{"formula": "WCrB2", "sg": "Amm2", "xc": "r2SCAN", "remark": "without LO-TO splitting", "highest zone-center phonon [cm-1]": 778}
{"formula": "B2NP", "sg": "P3m1, trigonal", "case": "biaxially strained by +2% in the (10-10) plane", "xc": "r2SCAN", "remark": "without LO-TO splitting", "highest zone-center phonon [cm-1]": 927}
{"formula": "dinickel boride (Ni2B)", "sg": "I4/mcm, tetragonal", "case": "at 3 GPa", "xc": "r2SCAN", "remark": "without LO-TO splitting", "highest zone-center phonon [cm-1]": 507}
{"formula": "Ti4C2GeZn", "sg": "P-6m2, hexagonal", "xc": "SevenNet-l3i5 (machine-learned potential)", "remark": "without LO-TO splitting", "highest zone-center phonon [cm-1]": 576}
{"formula": "C40 chromium disilicide", "xc": "HSE06", "remark": "without LO-TO splitting", "highest zone-center phonon [cm-1]": 511, "experimental value": "highest zone-centre phonon 456 cm⁻¹ (the highest Raman-active mode, at 295 K, by Raman spectroscopy, on a single crystal)"}
{"formula": "AuSbS2", "sg": "Pnma, orthorhombic", "xc": "optB88-vdW", "remark": "without LO-TO splitting", "highest zone-center phonon [cm-1]": 306}
{"formula": "CsYHgF6", "sg": "P312, trigonal", "case": "+2% strain along the [0001] axis, no transverse cell relaxation", "xc": "r2SCAN", "remark": "without LO-TO splitting", "highest zone-center phonon [cm-1]": 443}
{"formula": "Sn2As2Te5", "sg": "P-3m1, trigonal", "case": "biaxially strained by -2% in the (0001) plane", "xc": "r2SCAN+rVV10", "remark": "without LO-TO splitting", "highest zone-center phonon [cm-1]": 190}